At the an optimally tuned hybrid with spin-orbit coupling level, InRbO2 in R-3m, #166 shows a theoretical band gap of 4.32 eV.

At the PBE level, Cs3TlSn4 in Cmcm shows a theoretical band gap of 0.66 eV.

According to HSE06, Nb2Ba4O9 in P-3m1, #164 has a theoretical band gap of 4.54 eV.

At the r2SCAN+rVV10 level, CuLu2TlS4 in R3m, #160 shows a theoretical band gap of 1.45 eV.

Experimentally, Cu2MgSnS4 (I-42m) has a band gap of 1.6 eV. According to HSE06, stannite-type copper magnesium tin sulfide has a theoretical band gap of 1.51 eV.

According to HSE06, Cu2K3F7 in Immm, #71 has a theoretical band gap of 3.46 eV.

At the HSE06 level, Lu2LiSbO6 in R3, #146 shows a theoretical band gap of 5.34 eV.

At the an optimally tuned hybrid level, Si2N3H (silicon nitride imide) in Cmc2_1, #36 shows a theoretical band gap of 7.78 eV.

As measured, Ni3Si (Pm-3m) has a band gap of 0 eV (metallic, no gap). At the r2SCAN level, Ni3Si in I4/mmm shows a theoretical band gap of 0.00 eV.

At the r2SCAN level, TaPaBaO6 in F-43m, #216 shows a theoretical band gap of 3.61 eV.

According to r2SCAN, ZnRb2S2 in Ibam, #72 has a theoretical band gap of 3.11 eV.

According to r2SCAN, FeNbMoO7 in P63 has a theoretical band gap of 2.34 eV.

At the PBE level, Al4RhSrSi2 in P4/mmm, #123 (nonmagnetic calculation) shows a theoretical band gap of 0.00 eV.

At the r2SCAN level, ordered Cs0.75Li0.25Pb in Cmcm, #63 shows a theoretical band gap of 0.63 eV.

At the PBE level, RbTaF6 in Fm-3m shows a theoretical band gap of 6.54 eV.

According to r2SCAN+U, FeTiO3 (iron titanium trioxide) in Cc, #9 has a theoretical band gap of 1.72 eV.

According to HSE06+D3, Ti2Zn in R-3m (no spin) has a theoretical band gap of 0.00 eV.

At the r2SCAN+rVV10 level, V3Li5O8 in F222, #22 shows a theoretical band gap of 0.46 eV.

According to HSE06, LiBH4 in I-42m has a theoretical band gap of 8.27 eV.

At the r2SCAN level, Al2NiGeO6 in R3, #146 shows a theoretical band gap of 3.45 eV.

According to HSE06, SnCs2O2S in Cmcm, #63 has a theoretical band gap of 3.63 eV.

At the HSE06 level, ThTl2Cl6 in P2_1/c, #14 shows a theoretical band gap of 5.20 eV.

According to HSE06, HgPbF3 in I4/mmm, #139 has a theoretical band gap of 3.12 eV.

According to HSE06, Ti2ZrPb3O9 in Pmm2, #25 has a theoretical band gap of 3.39 eV.

At the HSE06 level, CuYPbS3 in Cmcm, #63 shows a theoretical band gap of 2.48 eV.

According to HSE06, AgAuCl4 (silver tetrachloroaurate) in P2_1/c, #14 has a theoretical band gap of 1.76 eV.

Experimentally, LiInS2 (Pna21) has a band gap of 3.57 eV (orthorhombic wurtzite-type (beta-NaFeO2 type), single crystal, 300 K, optical absorption edge). At the TASK level, β-NaFeO2-type lithium indium disulfide shows a theoretical band gap of 3.79 eV.

According to r2SCAN, AlCoLu in R-3m, #166 (nonmagnetic calculation) has a theoretical band gap of 0.00 eV.

At the r2SCAN level, TlP6Cl in P1, #1 shows a theoretical band gap of 1.15 eV.

At the evGW0 level, BaSeO4 (barium selenate) in Pnma, #62 shows a theoretical band gap of 7.91 eV.

According to r2SCAN+rVV10, BaSrAuN in Cmcm has a theoretical band gap of 0.15 eV.

At the r2SCAN level, Sn3Ir2CoY3 in P-62m, #189 shows a theoretical band gap of 0.00 eV.